Calculations on calcium metavanadate (CaV2O6) in C2/m, #12 (with r2SCAN cell and atomic positions) with r²SCAN with spin-orbit coupling yield a theoretical band gap of 3.20 eV.
Measurements on LiN3 (C2/m) find a formation enthalpy of 10.8 kJ/mol (298 K). Calculations on LiN3 in C2/m with LAK yield a formation energy of -0.19 eV/atom.
In experiments on B6P (R-3m), the band gap is 3.3 eV (boron carbide type, 300 K, indirect, E perpendicular to c, optical absorption). Calculations on boron subphosphide (B6P) in R-3m, #166 (with r2SCAN cell and atomic positions) with HSE06 with spin-orbit coupling yield a theoretical band gap of 3.22 eV.
Experiment gives RuP4 (P-1) a volume of 15.44 Å³/atom (diffraction). Calculations on β-ruthenium tetraphosphide with optB88-vdW yield a volume of 16.0 Å³/atom.
Calculations on chromium gallium carbide (Cr2GaC) in P63/mmc, #194 with LAK yield a spin moment of Cr of 2.05 μB.
Experimentally, BaF2 (Fm-3m) has a = 6.2 Å (cubic, 300 K). With revTPSS, we obtain for cubic barium fluoride a lattice constant a of 6.207 Å.
As measured, TiNi (Pm-3m) has a formation enthalpy of -67 kJ/mol (B2). Calculations on B2 nitinol in Pm-3m, #221 with BEEF-vdW yield a formation energy of -0.35 eV/atom.
When NbCo2 (Fd-3m) is measured, a = 6.74 Å (Cu2Mg type (C15)). With AM05, we obtain for C15 NbCo2 a lattice constant a of 6.638 Å.
Experiment gives CeC2 (I4/mmm) a = 3.88, c = 6.46 Å (CaC2 type). With HSE06+D3, we obtain for tetragonal CeC2 in I4/mmm a lattice constant a of 3.820 Å and a lattice constant c of 6.417 Å.
Calculations on the Pt-Al compound Pt2Al3 in P-3m1, #164 with r²SCAN0 yield a volume of 15.7 Å³/atom.
When BaCrO4 (Pnma) is measured, a = 9.103, b = 5.526, c = 7.337 Å (diffraction, on the paper's own axes). Calculations on BaCrO4 in Pnma with RPBE yield a lattice constant a of 9.234 Å, a lattice constant b of 5.894 Å and a lattice constant c of 7.564 Å.
Calculations on chalcopyrite copper aluminum disulfide with SCAN yield an elastic constant C33 of 126 GPa, an elastic constant C44 of 54.1 GPa and an elastic constant C66 of 53.3 GPa.
With rev-vdW-DF2, we obtain for Th3P4-type Nd3Te4 (remark: 4f moments left out) a magnetic moment of 0.00 μB/atom.
When LaTe (Fm-3m) is measured, the bulk modulus is 55 GPa. With RPBE, we obtain for rock-salt lanthanum monotelluride in Fm-3m, #225 a bulk modulus of 50 GPa.
As measured, LiAl3 (Pm-3m) has a = 4.01 Å (δ' (L1_2), precipitate in Al-Li alloys). Calculations on delta′-LiAl3 with r²SCAN+rVV10 yield a lattice constant a of 3.996 Å.
Calculations on BaTi4O9 in Pmmn with r²SCAN yield an electronic permittivity of 5.19.
In the lab, Tl3VS4 (I-43m) shows a band gap of 1.76 eV (cubic, photoconductivity). Calculations on Tl3VS4 in I-43m (on the r2SCAN+rVV10 structure) with G0W0 from r²SCAN yield a theoretical least direct gap of 2.91 eV.
With revPBE, we obtain for rock-salt uranium monoxide a formation energy of -2.10 eV/atom.
Experiment gives InCl3 (C2/m) a = 6.415, b = 11.09, c = 6.292 Å (229.99 K, X-ray diffraction, on the paper's own axes). With r²SCAN, we obtain for indium(III) chloride (InCl3) in C2/m, #12 a lattice constant a of 6.492 Å, a lattice constant b of 11.229 Å, a lattice constant c of 6.554 Å and a cell angle β of 108.37 degrees.
Experimentally, Zr2Co (I4/mcm) has a = 6.366, c = 5.477 Å (tetragonal, X-ray diffraction). Calculations on the Zr-Co compound Zr2Co in I4/mcm, #140 with BLYP yield a lattice constant a of 6.374 Å and a lattice constant c of 5.671 Å.
In experiments on CaZrO3 (Pm-3m), the volume is 12.99 Å³/atom (diffraction). Calculations on cubic calcium zirconate with MS2 yield a volume of 13.9 Å³/atom.
In experiments on Hg7InS6Cl5 (triclinic), the band gap is 2.54 eV. With G0W0 and the Wannier-Mott model, for the lowest exciton, which may be dark or indirect, we obtain for Hg7InS6Cl5 in P-1, #2 (structure from r2SCAN with the rVV10 vdW correction) (remark: with the binding by the Wannier–Mott model) a theoretical optical gap of 2.65 eV.
Experiment gives YH2 (Fm-3m) a formation enthalpy of -219.6 kJ/mol (quoted from Khatamian and Manchester's Y-H assessment). With revTPSS, we obtain for δ-YH2 in Fm-3m a formation energy of -0.82 eV/atom.
Experiment gives ScIr2 (Fd-3m) a formation enthalpy of -198.9 kJ/mol (powder, direct synthesis calorimetry). With MACE-MPA-0 (a learned potential that was trained on PBE), at its own relaxed structure and not DFT's, we obtain for C15 ScIr2 a formation energy of -0.74 eV/atom.